Simulation summary

Compound; Space group; System; Functional; Result; lab value
orthorhombic RbCuZrSe3 (rubidium copper zirconium selenide); Cmcm; -; rev-vdW-DF2; "unit cell dimension a 3.896 angstrom; b-axis lattice constant 15.102 angstrom; c lattice constant 10.185 angstrom"; a = 3.895 Å (single crystal, 293 K, single-crystal X-ray diffraction, on the paper's own axes)
sphalerite-type cadmium telluride; -; -; rVV10; unit cell dimension a 6.630 angstrom; a = 6.5 Å (sphalerite)
Ag2GeS3; Cmc21; -; PBEsol; "unit cell dimension a 11.683 angstrom; b-axis lattice constant 6.894 angstrom; c lattice constant 6.431 angstrom"; a = 11.791, b = 7.079, c = 6.344 Å (diffraction, on the paper's own axes)
orthorhombic EuCdGeSe4; Ama2; -; HSEsol; "unit cell dimension a 10.709 angstrom; b-axis lattice constant 10.580 angstrom; c lattice constant 6.622 angstrom"; a = 10.752, b = 10.627, c = 6.674 Å (293 K, X-ray diffraction, on the paper's own axes)
δ-TaN; Fm-3m; -; PBEsol; heat of formation -1.05 eV atom⁻¹; TaN (phase not stated): formation enthalpy -252.4 kJ/mol (298 K)
cubic YCu intermetallic; Pm-3m; -; RPBE; unit cell dimension a 3.522 angstrom; a = 3.477 Å (300 K)
tetragonal platinum(II) sulfide; -; using the r²SCAN-relaxed structure; G0W0@r2SCAN, plus r2SCAN's shift by spin-orbit coupling; calculated lowest direct bandgap 1.37 eV; band gap 0.64 eV (thermal gap)
tetragonal NaAlGe (sodium aluminum germanide); P4/nmm; -; RPBE; heat of formation -0.19 eV atom⁻¹; -